Calculated properties

formula; symmetry; case; theory; remark; result; measured
AlB2-type NbB2; P6/mmm, hexagonal; -; PBEsol; -; ρ(300 K) 8.6 uOhm cm; resistivity = 12 μΩ cm (295 K, handbook value)
CdTe; -; biaxially strained by +1.5% in the (001) plane; bond-order (force field); -; "E_strained − E_unstrained 2.249 meV per atom; mean in-plane normal stress in the tension-positive convention 0.699 GPa"; -
HAlO2; Pmn21; -; MACE-MPA-0 (machine-learned potential); -; volume per atom 7.3 Å^3/atom; volume = 7.05 Å³/atom (diffraction)
zircon-type LuPO4; -; -; PBEsol; -; "elastic stiffness coefficient c33 381.6 GPa; elastic stiffness coefficient c44 81.55 GPa; ν_H 0.301; longitudinal sound velocity v_l (polycrystalline) 6.231 km/s; transverse wave speed c_T in a polycrystalline solid 3.326 km/s; Debye temperature from elastic constants 490.7 K"; C33 = 382 GPa (Brillouin scattering), C44 = 84.6 GPa (Brillouin scattering), Poisson's ratio = 0.31 (Hill average of elastic constants measured by Brillouin scattering), longitudinal speed of sound = 6.4 km/s (as a Hill average, from the elastic constants), transverse speed of sound = 3.351 km/s (single crystal, Hill average of earlier measured single-crystal elastic constants), Debye temperature = 495 K (as a Hill average, from the elastic constants)
2H-SnS2; P-3m1, trigonal; biaxially strained by -3% in the (0001) plane; PBE+rVV10L; -; computed E_gap 1.31 eV; SnS2 (P-3m1): band gap = 2.1 eV (n-type)
hexagonal close-packed Zn; -; biaxially strained by +4.5% in the (11-20) plane, cell otherwise fixed; r2SCAN; -; "average DOS within approximately ±0.2 eV of the Fermi level 0.209 states/eV per atom; mean Fermi velocity ⟨v_F⟩ 13.89 10⁵ m/s; free-carrier plasma energy averaged over all directions 8.761 eV; (ρλ)_avg over directions 10.10 10⁻¹⁶ Ω m²; E_strained − E_unstrained 33.04 meV per atom; mean in-plane normal stress in the tension-positive convention 7.032 GPa"; unstrained Zn (P63/mmc): plasma energy = 10.01 eV
Nb2C; P-3m1, trigonal; -; PBEsol; -; "phonon-limited basal-plane resistivity at 300 K 35.35 uOhm cm; phonon-induced electrical resistivity in the c direction at 300 K 33.54 uOhm cm; electron-phonon coupling constant λ 0.397; average distance an electron travels between collisions at 300 K 7.177 nm"; Nb2C (hcp, P63/mmc): resistivity = 65 μΩ cm (298 K)
NaNCO; R3m, rhombohedral; -; PBEsol; -; computed minimum direct band gap 4.573 eV; -
Cu2Al3; P-3m1, trigonal; -; rVV10; -; average DOS within approximately ±0.2 eV of the Fermi level 0.285 states/eV per atom; -
TiNbRu2; P4/mmm, tetragonal; -; PBEsol; -; "(ρλ)_avg over directions 9.860 10⁻¹⁶ Ω m²; basal-plane ρλ 9.086 10⁻¹⁶ Ω m²; bulk resistivity × MFP, c direction 11.88 10⁻¹⁶ Ω m²; ν_H 0.334; longitudinal sound velocity v_l (polycrystalline) 6.171 km/s; transverse wave speed c_T in a polycrystalline solid 3.084 km/s"; -
RbO3Cl; R3m, rhombohedral; -; WC; -; electron effective mass m* 1.16 m_0; -
rock salt NbC; Fm-3m, cubic; biaxially strained by +1.6% in the (111) plane, cell otherwise fixed; PET-OMat-S (machine-learned potential); without LO-TO splitting; ω_max(Γ) 453 cm-1; unstrained NbC (Fm-3m): zone-centre TO phonon = 17 THz (zone-centre optical mode, TO and LO not distinguished)
Ti2RuCu; P4/mmm, tetragonal; -; PBEsol; without LO-TO splitting; ω_max(Γ) 321 cm-1; -
PtCu3; Pm-3m, cubic; -; PBE; doubtful; "average DOS within approximately ±0.2 eV of the Fermi level 0.442 states/eV per atom; mean Fermi velocity ⟨v_F⟩ 5.341 10⁵ m/s"; -
rock salt PbTe; -; -; PBEsol; -; "D_calc 8.319 g/cm3; ⟨d_NN⟩ 3.221 Å; lattice constant a 6.442 Å; average distance from the Pb site to its 6 nearest neighbors 3.221 Å"; density = 8.2 g/cm³ (rock salt, 300 K), a = 6.5 Å (cubic)
B1 BaTe; -; -; PBE+D3(BJ); -; electron effective mass m* 0.37 m_0; -
T2-MgAl2C2; P-3m1, trigonal; -; PET-OMat-S (machine-learned potential); -; volume per atom 11.5 Å^3/atom; volume = 11.49 Å³/atom (298 K, diffraction)
Ga3Pt; Pm-3n, cubic; -; LDA; -; ΔE_f -0.29 eV atom⁻¹; -
AgBiS2; R-3m, rhombohedral; -; PBEsol; -; volume per atom 21.2 Å^3/atom; AgBiS2 (P-3m1): volume = 22.79 Å³/atom (diffraction)
Pd; Fm-3m; -; PBEsol; -; "G_H 51.26 GPa; Hill-averaged Young's modulus 142.0 GPa; elastic stiffness coefficient c11 243.2 GPa; elastic stiffness coefficient c12 186.2 GPa; elastic stiffness coefficient c44 75.91 GPa; ν_H 0.385"; shear modulus = 46.1 GPa (fcc), Young's modulus = 117 GPa (fcc), C11 = 227.1 GPa (cubic, single crystal), C12 = 176 GPa (cubic, single crystal, 298 K, adiabatic), C44 = 71.6 GPa (single crystal, 298 K), Poisson's ratio = 0.394 (fcc)
MgZn2Te3; I-4m2, tetragonal; -; HSE06@PBE; -; computed minimum direct band gap 2.387 eV; -
bcc Ta; -; pressurized to 8 GPa; PBEsol; -; volume per atom 17.1 Å^3/atom; Ta (Im-3m) at ambient pressure: volume = 18.06 Å³/atom (diffraction)
α-Sn; -; pressurized to 6 GPa; PET-OMat-S (machine-learned potential); without LO-TO splitting; ω_max(Γ) 209 cm-1; Sn (alpha (diamond cubic), Fd-3m): highest zone-centre phonon = 196.7 cm⁻¹ (film, 300 K, Raman mapping)
Na4H3Cl; Pm-3m, cubic; -; PBEsol; -; "D_calc 1.575 g/cm3; ⟨d_NN⟩ 2.581 Å; lattice constant a 5.161 Å; avg. distance from Cl to its 6 NNs 2.581 Å; avg. distance from H to its 6 NNs 2.581 Å"; -